Calculated properties

SnPtSe4 (C2/m), +1.2% biaxial strain in the (100) plane
functional: LDA
calculated bandgap energy: 0.0 eV

α-tin monoxide, under biaxial strain of +2% in the (001) plane, other dimensions fixed
functional: rVV10
calculated direct gap Eg,dir: 1.940 eV
lab value: unstrained SnO (P4/nmm): smallest direct gap = 2.27 eV

SrCaZr2O6 (Cmmm, No. 65)
functional: r²SCAN
calculated bandgap energy: 3.8 eV

double perovskite Ba2ScNbO6 (Fm-3m)
functional: GGA-PBE
volume per atom: 14 Å^3/atom

Na2Ti3VO9 (C2/m)
functional: PBE+U
net magnetic moment μ: 0.1 Bohr magnetons per atom

nickel
functional: rSCAN
volume per atom: 10 Å^3/atom
lab value: volume = 10.94 Å³/atom (293 K, diffraction)

PbZnSSe (R3m)
functional: GGA-PBE
remark: without LO-TO splitting
highest optical phonon frequency at Γ: 279 cm-1

antifluorite lithium telluride, under 1 GPa
functional: GGA-PBEsol
calculated bandgap energy: 3.3 eV

InAlPSb (Pmm2), +2.4% uniaxial strain along [001]
functional: GGA-PBEsol
longest Al–X distance (X = first-shell neighbor): 2.642 Å
average transverse strain: -0.791 %

Hf3Nb2C5 (R-3m), +1.6% biaxial strain in the (0001) plane
functional: MACE-MPA-0 (machine-learned potential)
strain energy: 10.90 meV per atom
half-trace of the in-plane stress tensor (compression negative): 8.880 GPa

Na2PtO2 (Immm), -1.2% biaxial strain in the (001) plane
functional: PET-OMAD-S (machine-learned potential)
lowest ω_opt(Γ) (< 0 if imaginary): 127.2 cm-1

FeCoPtNi (Pmmm, No. 47), +0.8% (001) biaxial strain
functional: GGA-PBE
lattice parameter a: 3.670 Å
unit cell dimension b: 3.685 Å
c-axis lattice parameter: 3.712 Å
mass per unit volume: 12.19 g/cm3
average nearest-neighbour interatomic distance: 2.600 Å
shortest Pt–X distance (X in the first shell): 2.600 Å